Computed values

Crystal; Symmetry; Case; Functional; Remark; Magnetization M [μ_B/atom]; lab value
SrMnCO2; Pmmm; -; HSEsol; -; 0.00; -
O₁₁Sb₂Ti₂V₂; C2/m, monoclinic; -; r²SCAN; -; 0.12; -
O₆Pb₂RuTa; P4/mmm, tetragonal; +2% strain along the [001] axis, no transverse cell relaxation; LDA; -; 0.08; -
CaMn₂Pb₂; I4/mmm, tetragonal; AFM stacking of FM (001) layers; PBE; -; 0.00; -
LiCo6B4; P-6m2; on the lattice of LiCo6P4; PBEsol; doubtful: a control may not isolate what it is meant to, or may not be quite as described; 0.42; -
CoCr₆Cu; P6̄m2, hexagonal; -; WC; -; 0.11; -
Cu3Au-type Ni₃Pt; -; -; LAK; -; 0.77; saturation moment per atom 0.415 μB (Cu3Au type, 0 K, ordered state)
Ga₂MnTi; Cmmm, orthorhombic; -; PBE; -; 0.54; -
PtTe₄V; P2/m, monoclinic; -; LDA; -; 0.25; -
Cr₃O₄; Fd3̄m, cubic; pressure: 8 GPa; PBE; -; 0.29; -
double perovskite Ca₂FeMoO₆; -; -; r²SCAN; -; 0.00; saturation moment per atom 0.37 μB (monoclinic double perovskite, ceramic, SQUID magnetometry)
Ge₂MnMo; P2₁, monoclinic; -; revPBE; -; 0.64; -